Computed values

We ran vdW-DF3-opt2 on Y3RuAu2 (space group P4/mmm) and found that its V/N is 22 A^3/atom. When CIn4Cl6O (space group R3m) is calculated with RS-DDH, the calculated energy band gap is 3.6 eV. We ran DFT (r2SCAN) on TiZn2Si (space group P4/mmm, no. 123) (-1% biaxial strain parallel to (001)) and found that its cell parameter a is 3.720 Å, its lattice constant c is 3.995 Å, its theoretical density is 6.209 g/cm^3, its ⟨dNN⟩ is 2.631 Å, its minimum first-shell coordination distance d_min of Si is 2.631 Å and its maximum first-shell bond length around silicon is 2.729 Å. When NbTiCN (space group P-6m2, no. 187) (at the lattice parameters of NbMoCN) is calculated with MN15-L, the DOS within ~0.2 eV of EF is 0.354 states/eV per atom. When KAgGeCl6 (space group F-43m) is calculated with DFT-PBEsol, the E_form is -1.0 eV atom⁻¹. We ran TM on Sc4NS3 (space group Cmmm, no. 65) (at the lattice parameters of Sc4BS3) and found that its calculated energy band gap is 0.0 eV. We ran r2SCAN+D3(BJ) on CuAuF4 (space group C2/m, no. 12) and found that its V/N is 13 A^3/atom. When CdZn2Te3 (space group Cc) (-0.75% biaxial strain in the (001) plane) is calculated with DFT (LDA), the V/N is 29 A^3/atom. We ran r2SCAN+D3(BJ) on MgBi2Te4 (space group R-3m, no. 166) (remark: doubtful) and found that its electron band mass is 0.16 m_e. We ran DFT (r2SCAN) on Zr3CN (space group R-3, no. 148) and found that its V/N is 15 A^3/atom. We ran SCAN on InAl2P2Sb (space group I-4m2, no. 119) (2 GPa) and found that its calculated energy band gap is 1.2 eV. When TiPtAuCu (space group I-4m2, no. 119) is calculated with DFT-PBEsol, the direction-averaged resistivity scaling figure of merit (ρ0λ) is 35.58 10⁻¹⁶ Ω m², the ρλ figure of merit for basal-plane transport is 35.70 10⁻¹⁶ Ω m², the ρλ product along [001] is 35.34 10⁻¹⁶ Ω m², the ν_VRH is 0.345, the longitudinal sound speed in the polycrystalline material is 4.545 km s⁻¹ and the transverse sound velocity vt of the polycrystalline aggregate is 2.209 km s⁻¹. We ran BEEF-vdW on In2SbGaAlAs5 (space group Cm, no. 8) (+4.5% [001] uniaxial strain) and found that its V/N is 29 A^3/atom. We ran PET-MAD-S 1.6 (machine-learned potential) on Rb2CaF4 (space group I4/mmm, no. 139) and found that its compression modulus is 41 GPa. When V2Cu (space group Fmmm, no. 69) (at the lattice parameters of V2Pd) is calculated with DFT-PBEsol, the minimum optical phonon frequency ω_min at the Γ point (imaginary modes negative) is 116.5 cm-1, the electron-phonon coupling strength λ is 0.584 and the average distance an electron travels between collisions at 300 K is 3.737 nm. When NbRhSn (space group F-43m, no. 216) is calculated with DFT-PBEsol, the V/N is 19 A^3/atom. Experiment gives it a volume of 19.21 Å³/atom (diffraction). We ran DFT-PBEsol on Ta2WN3 (space group R32, no. 155) and found that its DOS within ~0.4 eV of EF is 0.339 states/eV per atom, its Voigt–Reuss–Hill shear modulus is 220.5 GPa, its aggregate Young's modulus Y (VRH) is 554.1 GPa, its ω_max(Γ) of the simulation cell is 578.6 cm-1, its enthalpy of mixing ΔH_mix from the P-6m2 end members WN and TaN is -13.47 meV/atom and its ν_VRH is 0.257. When TaWNiCu (space group Pmmm, no. 47) is calculated with DFT-PBEsol, the compression modulus is 238 GPa. When C5Bi4 (space group R3c) is calculated with PBEsol+D3(BJ) (remark: doubtful: it relaxed to a cell whose proportions differ from the given one's by over 8%), the DOS within ~0.4 eV of EF is 0.326 states/eV per atom. When Cs2LiAlCl6 (space group Fm-3m, no. 225) (+0.75% biaxial strain parallel to (111)) is calculated with DFT (r2SCAN), the V/N is 26 A^3/atom. When SrYCuSe3 (space group Cmcm, no. 63) is calculated with hybrid DFT (HSE06), the calculated energy band gap is 1.9 eV. We ran hybrid DFT (HSE06) on Ag5In (space group R32, no. 155) and found that its E_form is -0.1 eV atom⁻¹. We ran DFT-PBEsol on AlB4N5 (space group Imm2) and found that its V/N is 7 A^3/atom. When ZrLiAg (space group P4/nmm, no. 129) is calculated with DFT-PBEsol, the E_form is 0.0 eV atom⁻¹. When TaRu7 (space group P-6m2) is calculated with hybrid DFT (HSE06), the V/N is 14 A^3/atom. We ran DFT (LDA) on Li2Ba2PAs (space group P-6m2) and found that its elastic constant C13 is 28.04 GPa, its elastic constant C33 is 67.11 GPa, its elastic constant C44 is 34.69 GPa, its ν_VRH is 0.211, its longitudinal sound speed in the polycrystalline material is 4.448 km s⁻¹ and its transverse sound velocity vt of the polycrystalline aggregate is 2.693 km s⁻¹. When Ga7AlS8 (space group P3m1, no. 156) is calculated with DFT (LDA), the calculated smallest valence-to-conduction band gap at the same k-point is 1.567 eV. When Cs2PdBr4 (space group I4/mmm, no. 139) is calculated with r2SCAN-L, the V/N is 42 A^3/atom. When CaMg6In2 (space group P4/mmm, no. 123) is calculated with DFT-PBEsol (remark: without LO-TO splitting), the highest optical phonon frequency at Γ is 249 cm-1. We ran DFT (LDA) on Tl4BiSb3 (space group I4/mmm) (remark: without LO-TO splitting) and found that its highest optical phonon frequency at Γ is 87 cm-1. When RbAuTe (space group P63/mmc, no. 194) is calculated with PBEsol+D3(BJ), the calculated energy band gap is 0.0 eV. When HfPdNiGa (space group F-43m, no. 216) is calculated with DFT (LDA) (remark: without LO-TO splitting), the highest optical phonon frequency at Γ is 171 cm-1.